{"compound": "RaPb2F6", "space_group": "Immm", "system": "temperature: 300", "method": "PET-MAD, anharmonic (SCPH), static frequency at 300 K, on a structure that the potential relaxed and DFT didn't", "static frequency of the lowest optical mode at Γ at 300 K by SCPH in a learned potential [cm⁻¹]": 40}
{"compound": "Y2BiSc3O9", "space_group": "#185", "method": "r²SCAN", "density [g/cm³]": 5.38, "energy above competing phases [meV/atom]": 57, "cohesive energy [eV/atom]": 6.60}
{"compound": "LuBi3O4Cl4", "space_group": "Amm2", "method": "HSE06", "computed least direct gap [eV]": 3.85}
{"compound": "tungsten dichloride dioxide (WO2Cl2)", "space_group": "#44", "method": "an independent-particle absorption spectrum (r2SCAN+D4, shifted to HSE06's gap)", "photon energy at which absorption reaches 1 per μm [eV]": 2.89, "electronic permittivity by independent particles": 4.87, "long-wave birefringence by independent particles": 0.356, "long-wave refractive index by independent particles": 2.21, "computed height of the onset of absorption above the band gap [eV]": 0.00}
{"compound": "LaCrF6", "space_group": "#148", "method": "r²SCAN", "formation energy [eV/atom]": -3.8}
{"compound": "(H3O)H2OF", "space_group": "#11", "method": "r2SCAN+rVV10", "density [g/cm³]": 1.55, "cohesive energy [eV/atom]": 3.51}
{"compound": "NaCuMnS2", "space_group": "#156", "method": "r2SCAN+rVV10", "magnetic moment [μB/atom]": 0.0}
{"compound": "KNaO", "space_group": "#129", "method": "r2SCAN+rVV10", "magnetic moment [μB/atom]": 0.0}
{"compound": "HgI2", "space_group": "Pna21", "method": "r2SCAN+rVV10", "magnetic moment [μB/atom]": 0.0}
{"compound": "K7SbS6", "space_group": "#146", "method": "r²SCAN", "density [g/cm³]": 2.09, "energy above competing phases [meV/atom]": 74, "cohesive energy [eV/atom]": 2.97}
{"compound": "Lu2MoO6", "space_group": "#15", "method": "r²SCAN", "remark": "without LO-TO splitting", "highest zone-center phonon [cm-1]": 879}
{"compound": "Li2ScCu2As2", "space_group": "#166", "method": "PBEsol", "formation energy [eV/atom]": -0.6}
{"compound": "LuMg2SbO6", "space_group": "#146", "method": "a calculation of effective masses (r2SCAN on HSE06's structure, without spin-orbit coupling)", "distance from the holes' edge to the other spin's [eV]": 0.00}
{"compound": "CsCuC2", "space_group": "#131", "method": "HSE06", "computed band gap [eV]": 2.8}
{"compound": "Bi4SnTe7", "space_group": "#164", "method": "rev-vdW-DF2", "density [g/cm³]": 7.43}
{"compound": "magnesium fluoride (MgF2)", "space_group": "#162", "method": "r²SCAN", "highest zone-centre line's slope with pressure [cm⁻¹ per GPa]": 6.78, "highest zone-centre line's Grüneisen parameter": 1.42, "slope with pressure of the highest Raman-active line [cm⁻¹ per GPa]": 6.78, "least Grüneisen parameter of a zone-centre line above 50 cm⁻¹": -1.04, "bulk modulus under hydrostatic pressure [GPa]": 100, "highest vibration at Γ, without the longitudinal shift [cm⁻¹]": 475, "expt.": "MgF2 (rutile, P42/mnm): highest zone-centre phonon = 511.2 cm⁻¹ (single crystal, 300 K, Raman spectroscopy)"}
{"compound": "LiMgZn3P3", "space_group": "Cm", "method": "r2SCAN+rVV10", "lowest optical vibration at Γ [cm⁻¹]": 91, "highest vibration at Γ, with the longitudinal shift [cm⁻¹]": 429, "mean frequency of the polar vibrations [cm⁻¹]": 186}
{"compound": "Cs2TlIrF6", "space_group": "#225", "method": "HSE06", "computed band gap [eV]": 4.2}
{"compound": "SnS", "space_group": "P21/m", "method": "vdW-DF-cx", "formation energy [eV/atom]": -0.5, "expt.": "SnS (Pnma): formation enthalpy = -100 kJ/mol (298 K)"}
{"compound": "ScReSi", "space_group": "#189", "method": "PBE", "formation energy [eV/atom]": -0.6}
{"compound": "Tl3BiAu2Te4", "space_group": "C2/m", "method": "r2SCAN+rVV10", "formation energy [eV/atom]": -0.2}
{"compound": "BaSr2SiO", "space_group": "Imma", "method": "r²SCAN", "density [g/cm³]": 4.30, "energy above competing phases [meV/atom]": 49, "cohesive energy [eV/atom]": 4.05}
{"compound": "Rb3CrN3", "space_group": "#12", "system": "temperature: 300", "method": "r²SCAN", "lattice thermal conductivity in its best direction at 300 K by the Boltzmann equation in r2SCAN [W/(m K)]": 1.38, "lattice thermal conductivity in its worst direction at 300 K by the Boltzmann equation in r2SCAN [W/(m K)]": 0.79, "ratio of the best direction's lattice thermal conductivity to the worst's at 300 K by the Boltzmann equation in r2SCAN": 1.74, "mean lattice thermal conductivity with one isotope of each element at 300 K by the Boltzmann equation in r2SCAN [W/(m K)]": 1.08, "mean width of the phonons, as a share of their frequency, at 300 K by the Boltzmann equation in r2SCAN [%]": 4.4, "share of the lattice thermal conductivity that is tunnelling between modes at 300 K by the Boltzmann equation in r2SCAN [%]": 16}
{"compound": "ScMgPt2", "space_group": "Fm-3m", "method": "PBEsol", "formation energy [eV/atom]": -1.0}